Simulation summary

compound & symmetry & method & result & observed \\
\hline
BiTh2N2 & I4/mmm & r2SCAN & volume 23 Å3/atom & volume 22.62 Å³/atom (diffraction) \\
barium metatantalate (010) surface & Pbam & r2SCAN & surface energy σ 0.9 J m⁻² & - \\
Zr2NiCu & P2_1/m & r²SCAN, from the Fermi surface & mean plasma frequency 2.66 eV & - \\
AlB2-type magnesium diboride & - & G₀W₀@r²SCAN & G0W0 electron lifetime at 2 eV 6.8 fs; electron inelastic mean free path λ at 2 eV in the G0W0 approximation 9.1 nm; electron inelastic mean free path λ at 5 eV in the G0W0 approximation 2.65 nm; G0W0 hole lifetime at 2 eV 4.6 fs; G0W0 hole inelastic mean free path at 2 eV 3.9 nm & - \\